First-principles data

r2SCAN+U+rVV10 run on Cu6Si8CO22F4 (#2) (remark: the magnetic order is undecided) finished: largest atomic moment = 0.76 μB, magnetisation = 0.13 T, lead of parallel spins over the best other order = 0.0 meV per magnetic atom
r2SCAN+rVV10 run on V3Te2Se (Pbcm) finished: largest atomic moment = 2.48 μB, magnetisation = 0.00 T, lead of parallel spins over the best other order = -197 meV per magnetic atom
r2SCAN run on Co6InN3 (#47) finished: largest atomic moment = 1.53 μB, magnetisation = 0.24 T, size of the spin polarisation at Fermi level = 9 %, lead of parallel spins over the best other order = -22 meV per magnetic atom
r2SCAN+U run on Pr2CoO4 (#64) (remark: 4f moments left out) finished: largest atomic moment = 2.48 μB, magnetisation = 0.00 T, lead of parallel spins over the best other order = -79 meV per magnetic atom
r2SCAN run on Cr2CAs (#166) finished: largest atomic moment = 2.06 μB, magnetisation = 0.00 T, size of the spin polarisation at Fermi level = 0.00 %, lead of parallel spins over the best other order = -125 meV per magnetic atom
r2SCAN run on Co12Rh3Pt (#44) finished: largest atomic moment = 2.04 μB, magnetisation = 1.58 T, size of the spin polarisation at Fermi level = 65 %, lead of parallel spins over the best other order = 77 meV per magnetic atom
r2SCAN+rVV10 run on CoNbTe2 (#14) finished: largest atomic moment = 1.24 μB, magnetisation = 0.00 T, size of the spin polarisation at Fermi level = 0.00 %, lead of parallel spins over the best other order = -4 meV per magnetic atom
r2SCAN run on SrLaMo (#57) finished: largest atomic moment = 0.21 μB, magnetisation = 0.03 T, size of the spin polarisation at Fermi level = 1 %
r2SCAN run on potassium iron disulfide (#15) finished: largest atomic moment = 3.24 μB, magnetisation = 0.00 T; vs expt.: ordered moment = 2.43 μB (for Fe)
r2SCAN+U run on Fe3ScO6 (#15) finished: largest atomic moment = 3.93 μB, magnetisation = 0.00 T, lead of parallel spins over the best other order = -220 meV per magnetic atom
r2SCAN+rVV10 run on Nb3SbS6 (P-1) (remark: the magnetic order is undecided) finished: largest atomic moment = 0.24 μB, magnetisation = 0.00 T, size of the spin polarisation at Fermi level = 0.00 %
r2SCAN run on FeNi7 (#225) finished: largest atomic moment = 3.13 μB, magnetisation = 1.09 T, size of the spin polarisation at Fermi level = 67 %, lead of parallel spins over the best other order = 61 meV per magnetic atom
r2SCAN run on Mn2Co3 (R-3m) finished: largest atomic moment = 3.42 μB, magnetisation = 2.41 T, size of the spin polarisation at Fermi level = 21 %, lead of parallel spins over the best other order = 153 meV per magnetic atom
r2SCAN run on LaCo2Al (Pmmn) finished: largest atomic moment = 1.67 μB, magnetisation = 0.47 T, size of the spin polarisation at Fermi level = 2 %
r2SCAN+U run on Ba2FeCrO5 (#194) finished: largest atomic moment = 3.60 μB, magnetisation = 0.00 T, lead of parallel spins over the best other order = -128 meV per magnetic atom
r2SCAN run on SrLaAlTcO6 (#51) finished: largest atomic moment = 1.51 μB, magnetisation = 0.00 T, lead of parallel spins over the best other order = -234 meV per magnetic atom